When PbBi (Pm-3m) is calculated with WC, the density of states within about 0.2 eV of the Fermi energy is 0.623 states/eV per atom and the mean Fermi speed is 11.04 10⁵ m/s.
When Hf2Rh3Zn3 (P4mm, No. 99) ((001) biaxial strain, ε_∥ = +1.5%, ε_⊥ = 0) is calculated with PBE, the density of states within about 0.2 eV of the Fermi energy is 0.471 states/eV per atom, the energy difference ΔE with respect to the unstrained lattice is 6.298 meV atom⁻¹ and the average in-plane stress (σ_xx + σ_yy)/2 (tensile > 0) is 4.284 GPa.
We ran LDA on Co3SeGe2S (R3m, No. 160) (cell parameters taken from Co3SeSn2S) and found that its density of states within about 0.2 eV of the Fermi energy is 0.781 states/eV per atom and its maximum atom-resolved spin moment is 0.000 μ_B.
We ran PBE on La2RuAlO6 (R-3, No. 148) and found that its density of states within about 0.2 eV of the Fermi energy is 0.471 states/eV per atom, its spin polarization ratio near the Fermi energy is -92.68 % and its maximum atom-resolved spin moment is 0.738 μ_B.
We ran MS2 on Ti2HfCN2 (P-3m1, No. 164) and found that its density of states within about 0.2 eV of the Fermi energy is 0.325 states/eV per atom.
We ran PBEsol on InGaNSb (R3m, No. 160) ((0001) biaxial strain, ε_∥ = +2%, ε_⊥ = 0) and found that its density of states within about 0.2 eV of the Fermi energy is 0.199 states/eV per atom and its average in-plane stress (σ_xx + σ_yy)/2 (tensile > 0) is 3.012 GPa.
When CoPt2Ni (Cm) is calculated with PBE, the density of states within about 0.2 eV of the Fermi energy is 1.167 states/eV per atom, the mean Fermi speed is 2.856 10⁵ m/s, the spin polarization ratio near the Fermi energy is -55.81 % and the maximum atom-resolved spin moment is 1.870 μ_B.
We ran PW91 on NiFe2Co (I4/mmm, No. 139) and found that its density of states within about 0.2 eV of the Fermi energy is 1.099 states/eV per atom, its mean Fermi speed is 2.683 10⁵ m/s, its spin polarization ratio near the Fermi energy is -28.99 % and its maximum atom-resolved spin moment is 2.527 μ_B.
We ran PBE on diamond cubic tin (biaxial ε_∥ = -0.5%, (001) plane) and found that its density of states within about 0.2 eV of the Fermi energy is 0.084 states/eV per atom, its energy difference ΔE with respect to the unstrained lattice is 0.358 meV atom⁻¹ and its average in-plane stress (σ_xx + σ_yy)/2 (tensile > 0) is -0.277 GPa.
When Fe2Co3Pt (Cmmm, No. 65) is calculated with PBE, the density of states within about 0.2 eV of the Fermi energy is 0.821 states/eV per atom, the spin polarization ratio near the Fermi energy is -65.23 % and the maximum atom-resolved spin moment is 2.756 μ_B.
When CoPd (R-3m, No. 166) (at 3 GPa) is calculated with r2SCAN, the density of states within about 0.2 eV of the Fermi energy is 0.987 states/eV per atom, the mean Fermi speed is 3.916 10⁵ m/s, the spin polarization ratio near the Fermi energy is -74.58 % and the maximum atom-resolved spin moment is 2.058 μ_B. As measured, CoPd (alloy, Fm-3m) at ambient pressure has an ordered moment of 2 μB (for Co, neutron diffuse scattering).
When L12 La3In is calculated with LDA, the density of states within about 0.2 eV of the Fermi energy is 1.276 states/eV per atom, the mean Fermi speed is 3.398 10⁵ m/s, the polycrystalline shear modulus in the Voigt-Reuss-Hill approximation is 20.47 GPa, the E_VRH is 53.40 GPa, the C11 is 64.67 GPa and the C12 is 35.95 GPa.
We ran PW91 on Fe2P-type dinickel phosphide and found that its density of states within about 0.2 eV of the Fermi energy is 0.643 states/eV per atom.
We ran PBE+D3(BJ) on 1T-TiSe2 (P-3m1) (at 3 GPa) and found that its density of states within about 0.2 eV of the Fermi energy is 0.316 states/eV per atom and its mean Fermi speed is 4.591 10⁵ m/s.
We ran PBEsol on ErHf2Zr (Pmm2, No. 25) and found that its density of states within about 0.2 eV of the Fermi energy is 1.904 states/eV per atom, its mean Fermi speed is 1.231 10⁵ m/s, its spin polarization ratio near the Fermi energy is -44.67 % and its maximum atom-resolved spin moment is 2.522 μ_B.
We ran PBEsol on W (Im-3m) and found that its density of states within about 0.2 eV of the Fermi energy is 0.462 states/eV per atom, its mean Fermi speed is 8.237 10⁵ m/s, its polycrystalline shear modulus in the Voigt-Reuss-Hill approximation is 156.9 GPa, its E_VRH is 405.1 GPa, its C11 is 547.0 GPa and its C12 is 211.2 GPa. Experimentally, it has a shear modulus of 160.6 GPa (293 K), a Young's modulus of 407 GPa (bcc, 298 K), a C11 of 501 GPa (bcc, single crystal, 298 K) and a C12 of 204 GPa (single crystal, 300 K).